Lattice constant c: calculated and measured

hcp Lu. Measurements give 5.551 Å (hcp). Calculations give 5.459 Å with r2SCAN, 5.469 Å with PBE, 5.671 Å with PBE0, 5.553 Å with HSE06+D3, 5.349 Å with PBEsol, 5.677 Å with HSE06, 5.441 Å with rVV10 and 5.382 Å with MS2.

Ruddlesden–Popper K2NiF4. Experiment gives 13.04 Å (K2NiF4 type, 80 K) and 13.076 Å (tetragonal, X-ray powder diffraction). Calculations give 12.95 Å with PBEsol and 13.23 Å with PBE.

kesterite Cu2ZnGeSe4. Experiment gives 11.04 Å (powder XRD), 11.043 Å (295 K, neutron powder Rietveld refinement) and 11.045 Å (kesterite). Calculations give 11.16 Å with optB86b-vdW, 11.07 Å with MS2, 11.11 Å with PBE0, 10.95 Å with LDA, 11.27 Å with PBE, 11.12 Å with HSE06, 11.08 Å with PBEsol and 11.11 Å with r2SCAN.

UBiTe (P4/nmm). Measurements give 9.157 Å (ZrSiS type). Calculations give 8.918 Å with PBEsol.